Calculated properties

At the LDA level, the Li-Ta-Ir-Al compound LiTaIrAl (F-43m) (at 4 GPa) shows an atomic volume of 13.6 Å^3/atom.
According to PET-OMat-S (machine-learned potential), the Ti-Al compound TiAl3 (P4/mmm) has an atomic volume of 16.5 Å^3/atom.
According to GGA-PBEsol, A15 Nb3Ga has an atomic volume of 16.8 Å^3/atom. In experiments on Nb3Ga (Pm-3n), the volume is 17.21 Å³/atom (diffraction).
At the GGA-PBEsol level, barium copper hafnium sulfide (BaCu2HfS4) (I222) shows an atomic volume of 22.7 Å^3/atom.
At the r²SCAN level, Al3PSb2 (I-4m2) (-1% isotropic strain within the (110) plane) shows an atomic volume of 25.9 Å^3/atom.
According to PET-MAD-S 1.6 (machine-learned potential), ordered VGe0.5Si1.5 (Amm2) has an atomic volume of 12.8 Å^3/atom.
According to rVV10, MoPt2Se4Te2 (P-3m1) has an atomic volume of 23.9 Å^3/atom.
According to r²SCAN, zinc tin fluoride (ZnSnF6) (R-3) (+1.5% isotropic strain within the (0001) plane) has an atomic volume of 13.6 Å^3/atom. Measurements on unstrained ZnSnF6 (R-3) find a volume of 13.55 Å³/atom (diffraction).
According to HSE06, barium gold copper arsenide (Ba2AuCuAs2) (Amm2) has an atomic volume of 26.5 Å^3/atom.
According to r²SCAN, C15 HfNi2 has an atomic volume of 13.5 Å^3/atom. Experimentally, HfNi2 (Fd-3m) has a volume of 13.72 Å³/atom (diffraction).
According to r²SCAN, silver iron lead sulfide (Ag2FePbS4) (Fmm2) has an atomic volume of 23.8 Å^3/atom.
At the r2SCAN-L level, V2Pd (P4/nmm) (at 4 GPa) shows an atomic volume of 13.7 Å^3/atom.
According to MS1, the Sr-Ir-Ga compound SrIr3Ga2 (P6/mmm) has an atomic volume of 17.5 Å^3/atom.
At the GGA-PBEsol level, ordered Cs0.75Rb0.25Sr0.5Ca0.5As (Fmm2) shows an atomic volume of 37.4 Å^3/atom.
At the r²SCAN level, Sc3CuO6 (P-1) (+1.5% biaxial strain in the (010) plane) shows an atomic volume of 11.0 Å^3/atom.
At the r²SCAN level, tantalum oxide (Ta2O5) (C2/m) (at 6 GPa) shows an atomic volume of 13.0 Å^3/atom. Experiment gives Ta2O5 (Pmmm) at ambient pressure a volume of 12.73 Å³/atom (diffraction).
At the GGA-PBEsol level, barium gold oxide (BaAuO4) (P-1) (remark: doubtful: it relaxed to a cell whose proportions differ from the given one's by over 8%) shows an atomic volume of 15.8 Å^3/atom.
At the MACE-MPA-0 (machine-learned potential) level, Sc4Pd3PtZn2 (Cm) shows an atomic volume of 18.4 Å^3/atom.
At the PET-MAD-S 1.6+D3(BJ) (machine-learned potential) level, the Na-Li-Bi compound Na2LiBi (P63/mmc) shows an atomic volume of 26.4 Å^3/atom.
According to PET-OMat-S (machine-learned potential), ordered InAs0.75Sb0.25 (P3m1) has an atomic volume of 31.4 Å^3/atom.
At the HSE06 level, Pb4SnSe2Te3 (R3m) (-1.5% isotropic strain within the (0001) plane) shows an atomic volume of 31.4 Å^3/atom.
At the LDA level, the W-Al compound W2Al3 (P4/m) shows an atomic volume of 14.7 Å^3/atom.
At the LDA level, In2Al2N3P (Cm) (uniaxially strained by +1.5% along [001]) shows an atomic volume of 14.8 Å^3/atom.
According to rVV10, LiGaSSe (Cm) has an atomic volume of 20.8 Å^3/atom.